Task: estimate the HSE06 result for F4Rb2V (space group #139) (-1% biaxial strain in the (001) plane).
Answer: calculated VBM–CBM gap 3.21 eV

Task: estimate the HSE06 result for GaInN2 (space group #122) (+1% biaxial strain in the (001) plane, other dimensions held).
Answer: calculated VBM–CBM gap 1.37 eV
When In0.5Ga0.5N (alloy, wurtzite, P63mc) is measured, the band gap is 1.75 eV (film, 295 K, optical absorption).

Q: What does PET-OMAD-S (machine-learned potential) give for O3S3ScSr2W (space group #8)?
A: The arithmetic mean of the Voigt and Reuss shear moduli is 46.63 GPa, the polycrystalline Young's modulus (Hill) is 120.9 GPa, the Poisson's ratio (Voigt–Reuss–Hill average) is 0.296, the longitudinal sound speed in the polycrystalline material is 5.556 km s⁻¹, the transverse sound velocity v_t of the polycrystalline aggregate is 2.990 km s⁻¹ and the θ_D from the mean sound velocity is 383.2 K.

Task: estimate the PBEsol result for Cd3Sn3S4Se2 (space group P3m1).
Answer: elastic modulus C44 36.70 GPa, Poisson's ratio (Voigt–Reuss–Hill average) 0.316, longitudinal sound speed in the polycrystalline material 4.207 km s⁻¹, transverse sound velocity v_t of the polycrystalline aggregate 2.181 km s⁻¹ and θ_D from the mean sound velocity 257.7 K